Simulation summary

C3 Ge3 Si4 Sn2 (space group Cm) | PET-OMat-S (machine-learned potential) | volume per atom: 17.3 A^3/atom
Pd1 Pt1 Si2 (space group Pmc2$_1$) | MACE-MPA-0 (machine-learned potential) | volume per atom: 15.0 A^3/atom
CsCl-type RuAl | PBE | volume per atom: 13.5 A^3/atom; vs experiment: volume 13.39 Å³/atom (diffraction)
ordered NiAl$_{1.5}$In$_{1.5}$ (space group P2/m) | PET-OMat-S (machine-learned potential) | volume per atom: 18.1 A^3/atom
B1 MgO | PBE | volume per atom: 9.6 A^3/atom; vs experiment: volume 9.34 Å³/atom (296 K, diffraction)
InAl2Sb3 (space group Imm2) | PBEsol | volume per atom: 31.0 A^3/atom
Al2 As1 Ga8 P3 Sb6 (space group P1) | PET-MAD-S 1.6+D3(BJ) (machine-learned potential) | volume per atom: 25.1 A^3/atom
Cd3SeS2 (space group Cmc21) | PBEsol | volume per atom: 25.7 A^3/atom
Cd6 Mg1 S3 Se5 Zn1 (space group Cm) | PET-OMat-S (machine-learned potential) | volume per atom: 27.3 A^3/atom
orthorhombic BaSiO$_3$ | PBEsol | volume per atom: 15.8 A^3/atom
Se2 Si1 (space group Fdd2) | PET-MAD-S 1.6+D3(BJ) (machine-learned potential) | volume per atom: 25.3 A^3/atom; vs experiment: Se2 Si1 (Ibam): volume 28.28 Å³/atom (diffraction)
Ge1 Se1 Sn1 Te1 (space group Pm) | rev-vdW-DF2 | volume per atom: 27.8 A^3/atom
ordered Mg$_{0.25}$Hg$_{0.75}$Te (space group I$\bar{4}$2m) | PBEsol | volume per atom: 34.2 A^3/atom
Mg3 S1 Te2 (space group Immm) | revPBE | volume per atom: 24.6 A^3/atom
C3 Ge2 Si5 (space group Cm) | PBE | volume per atom: 14.0 A^3/atom
Mg3Zn2O5 (space group I4/mmm) | rigid-ion Morse (force field) | volume per atom: 9.3 A^3/atom
AgAuHgSiTe4 (space group I-4) | r2SCAN | volume per atom: 31.3 A^3/atom
Cu2 Ni1 (space group I4/mmm) | MEAM (force field) | volume per atom: 11.5 A^3/atom
Ga2 In1 N3 (space group Cmc2$_1$) | SevenNet-0 (machine-learned potential) | volume per atom: 13.0 A^3/atom
Ni1 Pt1 Si2 (space group Pmc2$_1$) | PET-OMat-S (machine-learned potential) | volume per atom: 13.7 A^3/atom
ordered Sn$_{0.5}$Ge$_{0.5}$O$_2$ (space group Cmmm) | PBEsol | volume per atom: 11.2 A^3/atom
beta-Sn (space group I4$_1$/amd) | MACE-MPA-0 (machine-learned potential) | volume per atom: 28.4 A^3/atom; vs experiment: volume 27.05 Å³/atom (diffraction)
α-quartz GeO2 (space group P3121) | PBE | volume per atom: 14.4 A^3/atom; vs experiment: volume 13.53 Å³/atom (diffraction)
Ge2 W1 (space group I4/mmm) | PET-MAD-S 1.6 (machine-learned potential) | volume per atom: 15.0 A^3/atom
Al1 As1 In5 P5 (space group P1) | PET-OMAD-S (machine-learned potential) | volume per atom: 24.9 A^3/atom
Ni1 Si2 Zr1 (space group Pmn2$_1$) | MACE-MPA-0 (machine-learned potential) | volume per atom: 14.3 A^3/atom
Nb1 P2 (space group C2/m) | r2SCAN | volume per atom: 16.0 A^3/atom
O14 S2 Si4 Sn1 Zr3 (space group Pm) | r2SCAN | volume per atom: 12.5 A^3/atom
α-CsPbI3 (space group Pm-3m) | BLYP+D3 | volume per atom: 50.8 A^3/atom; vs experiment: CsPbI3 (Pnma): volume 47.46 Å³/atom (295 K, diffraction)
Au1 In1 Sn1 (space group Amm2) | r2SCAN | volume per atom: 24.4 A^3/atom
In1 N6 Sc5 (space group C2/m) | PET-OMat-S (machine-learned potential) | volume per atom: 11.8 A^3/atom
Al2 As3 B3 P2 (space group Cm) | PBEsol | volume per atom: 16.0 A^3/atom